DFT results

* SnGeSe2, Bi substituting for Se (next to 2 Ge and 1 Sn) in a sheet, 1 in 16: r²SCAN (remark: doubtful: it relaxed to a cell whose proportions differ from the given one's by over 8%) work function Φ 4.40 eV
* ZnInGa in #129: HSE06 DOS near EF (about ±0.4 eV) 0.351 states/eV per atom
* Ni3CuAl2 in #123: HSE06 theoretical energy band gap 0.00 eV
* HfS in I41md, (110) surface, 11.9 Å film: HSEsol conduction band minimum below the vacuum level 2.74 eV
* Hg2MgCd5Te8 in #6: r²SCAN enthalpy of formation -0.53 eV/atom
* L10 CoPt in P4/mmm, As substituting for Pt, 1 in 16: SOGGA11 ΔE_sub 0.32 eV
* (11-20)-oriented SrCuBi surface in #187, 13.6-Å-thick slab: PET-OMAD-S (machine-learned potential) specific surface energy 0.71 J m-2
* Sn2GeSi2 in #12, gallium-on-germanium substitution (Ga_Ge), 1 of 6 replaced: rev-vdW-DF2 theoretical E_LUMO − E_HOMO 0.000 eV
* Ti3HfCN3 in #221: PBEsol+DMFT largest long-lived d-shell local moment in the paramagnetic state 0.077 μB, largest instantaneous d-electron local moment 1.456 μB
* beta-bismuth orthotantalate, potassium-on-bismuth substitution (K_Bi) (site 2 of 2), 1 of 4 replaced: HSE06 theoretical largest Eg near the Fermi energy 2.107 eV, theoretical E_LUMO − E_HOMO 1.566 eV [observed: undoped BiTaO4 (P-1): band gap = 3.06 eV (powder, UV-vis diffuse reflectance)]
* (001)-oriented Sc3Se2S surface in #71, 22.8-Å-thick slab: LDA work function Φ 3.47 eV
* WIr3 in Pm-3m, (111) surface, 4.5 Å film: HSE06 theoretical energy band gap 0.00 eV
* SnGe4Si9 in #160: OFR2 DOS near EF (about ±0.4 eV) 0.076 states/eV per atom
* La2PdAl2 in #12, gallium-on-aluminum substitution (Ga_Al) (4-fold site), 1 of 12 replaced: PBEsol ΔE_sub -0.19 eV
* NiTa2Se6 in #12: BEEF-vdW DOS near EF (about ±0.2 eV) 0.190 states/eV per atom
* Cu3BiS4 in #121, neutral interstitial hydrogen (H_i), 32 atoms per supercell, pure elements as reference: r²SCAN+SOC (remark: doubtful: it includes the strain energy of another functional's geometry) E_f 0.13 eV